Computed values

According to r²SCAN, rhombohedral ZnPbTe<sub>2</sub> in R-3m has a volume of 28.8 A^3/atom.
According to GGA-PBEsol, cubic Ni<sub>6</sub>FePt in Fm-3m (-1.5% biaxial strain in the (001) plane) has a ρ of 11.34 g/cm^3, an average nearest-neighbor distance of 2.472 Å, a minimum first-shell distance around Ni of 2.472 Å, a d<sub>max</sub> from Ni to its first coordination shell of 2.513 Å and a relative change in the (001) interplanar spacing of 1.723 %.
According to GGA-PBEsol, monoclinic Ga<sub>2</sub>Al<sub>2</sub>NAs<sub>3</sub> in Pm has an average nearest-neighbor distance at the 4-coordinate N site of 2.052 Å.
According to GGA-PBEsol, monoclinic SnHfGe<sub>4</sub>Si<sub>2</sub>O<sub>16</sub> in Cm (-1% biaxial strain in the (100) plane) has a volume of 9.6 A^3/atom.
At the GGA-PBE level, wurtzite aluminum nitride in P6<sub>3</sub>mc (-0.8% biaxial strain in the (10-10) plane) (remark: without LO-TO splitting) shows a highest Γ-point phonon frequency of 717 cm^-1. As measured, AlN (F-43m) has a highest zone-centre phonon of 646 cm⁻¹ (film, infrared spectroscopic ellipsometry).
At the GGA-PBE level, a freestanding sheet of MoSnNb<sub>2</sub>S<sub>8</sub> shows a unit-cell parameter a of 6.978 Å, a cell parameter along the b axis of 11.45 Å, an average nearest-neighbor distance of 2.462 Å, a distance between the outermost atomic planes of 3.187 Å, a minimum first-shell distance around Mo of 2.422 Å and a d<sub>max</sub> from Mo to its first coordination shell of 2.470 Å.
According to r²SCAN+rVV10, GePbC2 in R3m has a ρ of 8.257 g/cm^3, an average nearest-neighbor distance of 2.050 Å, a unit-cell parameter a of 3.428 Å, a unit cell dimension c of 18.02 Å and an average nearest-neighbor distance at the 3-coordinate Pb site of 2.215 Å.
According to r²SCAN, hexagonal Mo<sub>3</sub>W<sub>4</sub>N<sub>7</sub> in P-6m2 (+2.4% biaxial strain in the (11-20) plane) has an electronic density of states near the Fermi level (within about 0.4 eV) of 0.566 states/eV per atom, an energy difference ΔE with respect to the unstrained lattice of 26.38 meV per atom and a mean in-plane stress σ<sub>∥</sub> (positive = tensile) of 16.71 GPa.